Calculated properties

compound, symmetry, system, experiment, functional, remark, result
AuO, I4₁/a, -, -, GGA-PBEsol, -, volume 14 Å³ per atom
AuAsO₂, P2₁/m, (001) plane strained biaxially by +0.8%, -, GGA-PBEsol, -, lowest optical phonon at the zone centre (negative if imaginary) 36.74 cm⁻¹; mean electronic relative permittivity 8.079; long-wavelength refractive index (mean over directions) 2.842
Hg₂SbPO₄I₂, Pm, -, -, r²SCAN+rVV10, -, volume 21 Å³ per atom
Ti₄Co₇Ni, P2/m, at 5 GPa, -, r²SCAN, -, lattice constant a 4.620 Å; lattice constant b 4.630 Å; lattice constant c 6.539 Å; density 7.867 g/cm³; mean distance to the nearest neighbour 2.434 Å; shortest distance from Ti to its first shell of neighbours 2.696 Å
CsSnI3, I4/mcm, -, -, rSCAN, -, theoretical band gap 0.7 eV
YPtP2, I-4m2, -, -, DFT-LDA, -, density of states within about 0.2 eV of the Fermi level 0.287 states/eV per atom; mean Fermi velocity 6.740 10⁵ m/s
Ag2NiCu, P4/mmm, -, -, HSE, -, theoretical band gap 0.0 eV
HfTaSi, Ima2, -, -, PET-OMat-S (machine-learned potential), -, lowest optical phonon at the zone centre (negative if imaginary) 101.9 cm⁻¹
rhombohedral BiFeO3, R3c, "+2% biaxial strain in the (10-10) plane, other dimensions held", -, PET-OMat-S (machine-learned potential), -, lowest optical phonon at the zone centre (negative if imaginary) 73.65 cm⁻¹
SbRh3, Pm-3m, -, -, PET-OMat-S (machine-learned potential), without LO-TO splitting, highest zone-center phonon frequency 216 cm⁻¹
aluminium nitride (AlN), R3m, -, AlN (P63mc): volume 10.43 Å³/atom (diffraction), PET-OMat-S (machine-learned potential), -, volume 11 Å³ per atom
cadmium(II) selenide (CdSe), P3₁21, -, CdSe (P63mc): volume 28.05 Å³/atom (diffraction), Stillinger-Weber (force field), doubtful, volume 27 Å³ per atom